DFT results

monoclinic Hf3TiO2 in C2/m, monoclinic by PBEsol => volume 14 Å^3/atom
Sn4ZnSeTe4 in R3m by PBEsol => volume 28 Å^3/atom
orthorhombic Hf3SiC in Cmcm, orthorhombic, (001)-plane biaxial strain: -2.4% by PBEsol => volume 16 Å^3/atom
IrAl8 in I4/mmm, at 20 GPa by PBEsol => volume 13 Å^3/atom
Mn2AgSnS4 in I-42m by MACE-MPA-0 (machine-learned potential) => volume 24 Å^3/atom
monoclinic C10H10F6IN2P in C2/m, monoclinic, (100)-plane biaxial strain: -1.5% by r2SCAN+D4 => volume 12 Å^3/atom [experiment: unstrained C10H10F6IN2P (C2/m): volume = 12.43 Å³/atom (170 K, diffraction)]
NbO2 in I41/amd, -1.5% biaxial strain in the (001) plane by r2SCAN => volume 12 Å^3/atom [experiment: unstrained NbO2 (I41/a): volume = 11.72 Å³/atom (diffraction)]
rhombohedral C3H12AlN in R3m, rhombohedral by r2SCAN+D3(BJ) => volume 9 Å^3/atom